Measurements on undoped Mg2SiO4 (Pnma) find an optical gap of 8.4 eV (optical absorption and reflectivity). A rhenium-on-magnesium substitution (site 1 of 2) in dimagnesium silicate (P3̄m1) (1 in 8) was studied in HSE06+SOC, where its calculated widest gap near the Fermi level equals 3.959 eV. A silicon-on-phosphorus substitution (site 2 of 2) in Ga₆P₅As (P31m) (1 in 15) was studied in N12, where its calculated widest gap near the Fermi level equals 1.250 eV and its calculated gap between filled and empty levels equals 0.000 eV.